| Crystal | Symmetry | Case | Method | Remark | Result | lab value |
|---|---|---|---|---|---|---|
| BaCo2P2 | I4/mmm, No. 139 | - | DFT (PBEsol) | - | D(E) averaged from about 0.2 eV below to about 0.2 eV above E_F 0.801 states/eV per atom; spin polarization around the Fermi energy 23.59 %; largest on-site spin moment 0.311 μ_B | - |
| Ru3CN2 | Amm2, No. 38 | with the lattice vectors of Ta3CN2 | DFT (r2SCAN) | - | D(E) averaged from about 0.2 eV below to about 0.2 eV above E_F 0.686 states/eV per atom | - |
| Cd | Im-3m, No. 229 | - | DFT (LDA) | - | D(E) averaged from about 0.2 eV below to about 0.2 eV above E_F 0.413 states/eV per atom | - |
| TiGePTe2 | - | nanosheet, in-plane strain: +2%, biaxial | rev-vdW-DF2 | - | D(E) averaged from about 0.2 eV below to about 0.2 eV above E_F 0.444 states/eV per atom; energy difference ΔE with respect to the unstrained lattice 5.729 meV/atom; mean normal membrane stress (tension positive) 1.712 N/m | - |
| TiCoCuAl | Pmmm, No. 47 | with the lattice vectors of TiCoPtAl | LAK | - | D(E) averaged from about 0.2 eV below to about 0.2 eV above E_F 0.691 states/eV per atom; mean carrier speed at the Fermi energy 3.291 10⁵ m/s; spin polarization around the Fermi energy 7.09 %; largest on-site spin moment 1.742 μ_B | - |
| K2AuInI6 | P4/mmm, No. 123 | at p = 6 GPa | PBE+D3(BJ) | doubtful | D(E) averaged from about 0.2 eV below to about 0.2 eV above E_F 0.099 states/eV per atom | - |
| In | I4/mmm, No. 139 | at p = 2 GPa | DFT (PBE) | - | D(E) averaged from about 0.2 eV below to about 0.2 eV above E_F 0.454 states/eV per atom; mean carrier speed at the Fermi energy 14.90 10⁵ m/s; Drude ħω_p (rms average over x, y and z) 10.54 eV; basal-plane Drude plasma energy ħω_p 10.69 eV; Drude plasma frequency for light polarized along c 10.23 eV; mean ρ_0 × λ over crystal directions 7.095 10⁻¹⁶ Ω m² | In (I4/mmm) at ambient pressure: plasma energy 10.9 eV (unrestricted Drude plus two-Lorentz fit) |
| NbMo | Pm-3m, No. 221 | - | DFT (PBEsol) | - | D(E) averaged from about 0.2 eV below to about 0.2 eV above E_F 0.561 states/eV per atom; mean carrier speed at the Fermi energy 8.682 10⁵ m/s | - |
| ordered Hf0.5Ti0.5N | P-6m2, No. 187 | with the lattice vectors of HfZrN2 | DFT (LDA) | - | D(E) averaged from about 0.2 eV below to about 0.2 eV above E_F 0.327 states/eV per atom | - |
| epsilon-Fe | - | - | DFT (r2SCAN) | - | D(E) averaged from about 0.2 eV below to about 0.2 eV above E_F 1.126 states/eV per atom | - |
| ZrP | Fm-3m, No. 225 | at p = 2.5 GPa | WC | - | D(E) averaged from about 0.2 eV below to about 0.2 eV above E_F 0.458 states/eV per atom; mean carrier speed at the Fermi energy 7.892 10⁵ m/s | - |
| InFeO3 | R3c, No. 161 | spin polarization neglected | PBE+U | - | D(E) averaged from about 0.2 eV below to about 0.2 eV above E_F 0.759 states/eV per atom | - |
| Ni2Cu | I4/mmm, No. 139 | - | DFT (PBEsol) | - | D(E) averaged from about 0.2 eV below to about 0.2 eV above E_F 1.392 states/eV per atom; mean carrier speed at the Fermi energy 2.276 10⁵ m/s; spin polarization around the Fermi energy -70.20 %; largest on-site spin moment 0.467 μ_B | - |
| TaNbS2Se2 | - | nanosheet | WC | doubtful | D(E) averaged from about 0.2 eV below to about 0.2 eV above E_F 0.514 states/eV per atom | - |
| ordered W0.5Mo0.5N | P-3m1, No. 164 | (0001) biaxial strain, ε = -1.5% | DFT (r2SCAN) | - | D(E) averaged from about 0.2 eV below to about 0.2 eV above E_F 0.432 states/eV per atom; mean carrier speed at the Fermi energy 7.548 10⁵ m/s | - |
| Mo2Co | Fm-3m, No. 225 | at p = 3 GPa | DFT (PBEsol) | - | D(E) averaged from about 0.2 eV below to about 0.2 eV above E_F 1.244 states/eV per atom | - |
| Fe2CoPdNi4 | C2/m, No. 12 | - | LDA (VWN) | - | D(E) averaged from about 0.2 eV below to about 0.2 eV above E_F 0.807 states/eV per atom; spin polarization around the Fermi energy -59.83 %; largest on-site spin moment 2.861 μ_B | - |
| Ru3Co4Ni | Amm2, No. 38 | with the lattice vectors of Fe3Co4Ni | revPBE | - | D(E) averaged from about 0.2 eV below to about 0.2 eV above E_F 1.213 states/eV per atom; spin polarization around the Fermi energy -1.60 %; largest on-site spin moment 1.228 μ_B | - |
| LaRhGe3 | I4mm | +1.5% biaxial strain in the (110) plane | DFT (PBEsol) | - | D(E) averaged from about 0.2 eV below to about 0.2 eV above E_F 0.319 states/eV per atom; energy difference ΔE with respect to the unstrained lattice 4.837 meV/atom; mean biaxial stress (tension positive) 2.715 GPa | - |
| AgAl | P-6m2, No. 187 | uniaxial strain ∥ [0001]: +0.8% | DFT (PBE) | - | D(E) averaged from about 0.2 eV below to about 0.2 eV above E_F 0.261 states/eV per atom; mean carrier speed at the Fermi energy 9.936 10⁵ m/s; uniaxial stress (+ tensile, − compressive) 1.033 GPa | - |
| GeTe | P63/mmc, No. 194 | - | DFT (LDA) | doubtful | D(E) averaged from about 0.2 eV below to about 0.2 eV above E_F 0.170 states/eV per atom | - |
| HfZr2N3 | I4/mmm | +2% biaxial strain in the (100) plane, other dimensions held | DFT (PBEsol) | - | D(E) averaged from about 0.2 eV below to about 0.2 eV above E_F 0.318 states/eV per atom; energy difference ΔE with respect to the unstrained lattice 17.71 meV/atom; mean biaxial stress (tension positive) 11.83 GPa | - |
| CuPbO2 | - | nanosheet | DFT (LDA) | - | D(E) averaged from about 0.2 eV below to about 0.2 eV above E_F 0.219 states/eV per atom | - |
| TiAl4 | R-3m, No. 166 | with the lattice vectors of CoAl4 | LAK | - | D(E) averaged from about 0.2 eV below to about 0.2 eV above E_F 0.442 states/eV per atom | - |